First-principles data

Within PET-OMat-S (machine-learned potential), a chalcopyrite CGSe(110) slab (5.9 Å slab) is found to have a surface energy of 0.3 J/m2. a dimolybdenum nitride(10-11) slab (R-3m) (7.3 Å slab) was studied in DFT-PBE (remark: doubtful: it includes the strain energy of another functional's geometry), where its surface energy equals 2.2 J/m2. Ir substituting for Pt in Pt2Si (I4/mmm) (1 in 16) was studied in PET-OMat-S (machine-learned potential), where its substitution energy equals -0.1 eV. Within AM05, LaRh3B2 (P6/mmm) is found to have a density of states within about 0.4 eV of the Fermi level of 0.455 states/eV per atom. Within HSE06@PBE, Ag2AlGaAs2I2 (C2) is found to have a calculated smallest direct gap of 1.382 eV. Within DFT-PBEsol, V_Cu^0 (site 3 of 3) in eta2-AlCu (30-atom simulation cell) is found to have a density of states within about 0.4 eV of the Fermi level of 0.205 states/eV per atom. A (110) surface slab of magnesium monoxide (roughly 14 angstroms thick) was studied in DFT-PBE, where its calculated smallest direct gap equals 2.089 eV. Zr_Ti in TiSiC2 (P63mc) (1-in-8 replacement) was studied in DFT-PBEsol, where its lattice constant a equals 3.187 Å, its lattice constant c equals 10.73 Å, its mean distance from the doped site to its 4 nearest neighbours equals 2.119 Å and its change in volume per atom equals 1.531 %. Measurements on FeI2 (P-3m1) find an ordered moment of 3.7 μB (for Fe). CdI2-type iron diiodide was studied in rev-vdW-DF2, where its density of states within about 0.2 eV of the Fermi level equals 1.106 states/eV per atom, its mean Fermi velocity equals 1.000 10⁵ m/s, its spin polarisation near the Fermi level equals -96.84 % and its largest spin moment on one atom equals 3.360 μB. copper aluminium ditelluride (R-3m) was studied in PBE+D3(BJ), where its density of states within about 0.4 eV of the Fermi level equals 0.392 states/eV per atom. a SnGe2Se2Te(11-20) slab (P3m1) (8.3 Å slab) was studied in DFT-r2SCAN, where its electron affinity equals 4.1 eV. Measurements on SiO2 (phase not stated) find a mean surface energy of 0.287 J/m² (surface free energy in vacuo). The (001) face of stishovite (silicon(IV) oxide) (5.4 Å slab) was studied in DFT-PBE (remark: doubtful: it includes the strain energy of another functional's geometry), where its surface energy equals 0.7 J/m2.